Computed values

compound; symmetry; functional; theoretical E_gap [eV]; experiment
MoO3; Cmcm; r2SCAN+rVV10; 0.33; MoO3 (orthorhombic alpha-MoO3, Pnma): band gap 3.2 eV